tetragonal Zn₃PtGa₄ (space group P4/mmm); PET-OMat-S (machine-learned potential); wavenumber of the lowest-lying optical phonon at the Brillouin zone centre (negative if imaginary): -29.66 cm⁻¹
CaInAlGe2 (space group P3m1); HISS; wavenumber of the lowest-lying optical phonon at the Brillouin zone centre (negative if imaginary): 65.89 cm⁻¹
rhombohedral Nd₆IrO₁₂ (space group R3̄); HSE06 (remark: doubtful); magnetic moment per atom: 0.79 μ_B/atom
trigonal ordered Mg₀.₇₅Cd₀.₂₅O (space group P3m1); PET-OMAD-S (machine-learned potential) (remark: without LO-TO splitting); ω_max(Γ): 630 cm⁻¹
cubic Cs₂LiBiBr₆ (space group Fm3̄m); HSE06; calculated band gap: 3.74 eV
cubic ordered RuGe₀.₅Si₀.₅ (space group Fm3̄m); MACE-MPA-0 (machine-learned potential); E_f: -0.42 eV per atom
tetragonal ordered AgIn₀.₅Ga₀.₅Te₂ (space group I4̄); PBEsol (remark: without LO-TO splitting); ω_max(Γ): 194 cm⁻¹
tetragonal BaMgPt₂Zn (space group I4̄m2); PBEsol; elastic constant C33: 127.0 GPa; elastic constant C44: 31.51 GPa; polarization-averaged intraband plasma energy: 3.951 eV; ω_p (basal plane): 3.898 eV; c-axis unscreened plasma energy: 4.055 eV; direction-averaged resistivity scaling figure of merit (ρ_0λ): 19.92 10⁻¹⁶ Ω m²
TiNi (space group P4/nmm); PBEsol; mean atomic volume: 13.1 Å³ per atom [measured: TiNi (P21/m): volume 13.69 Å³/atom (diffraction)]
triclinic ordered Mg₀.₅Cd₀.₅GeP₁.₅As₀.₅ (space group P1), +1.5% strain applied along the [010] axis; PBEsol; mean atomic volume: 22.7 Å³ per atom
rhombohedral AgZn₂Ga (space group R3m); SOGGA; E_f: -0.02 eV per atom
rhombohedral ordered Mg₀.₂Zn₀.₈Se₀.₄Te₀.₆ (space group R3m); r²SCAN; mean atomic volume: 27.1 Å³ per atom
antiperovskite Ca₃AuN; PET-MAD-S 1.6 (machine-learned potential); mean atomic volume: 22.2 Å³ per atom [measured: volume 22.42 Å³/atom (diffraction)]
orthorhombic Mo₂SiC (space group Imm2); PBEsol; electronic density of states near the Fermi level (within about 0.2 eV): 0.536 states/eV per atom; Fermi-surface average of v_F: 3.924 10⁵ m/s; Voigt–Reuss–Hill shear modulus: 134.6 GPa; E_Hill: 350.0 GPa; ν_H: 0.300; polycrystalline longitudinal sound velocity: 7.590 km/s
cubic ScCo₄Zn (space group F4̄3m), under uniaxial strain of +4.5% in the [111] direction, other dimensions fixed; PBEsol; electronic density of states near the Fermi level (within about 0.2 eV): 1.252 states/eV per atom; spin polarisation in the vicinity of the Fermi level: -66.70 %; maximum local spin moment: 1.363 Bohr magnetons; ΔE vs. the undeformed cell: 17.41 meV per atom; axial stress under uniaxial loading (tensile positive): 9.827 GPa
rhombohedral Mo₂Cr₃Fe (space group R3̄m), at a pressure of 12 GPa; LDA; electronic density of states near the Fermi level (within about 0.2 eV): 1.350 states/eV per atom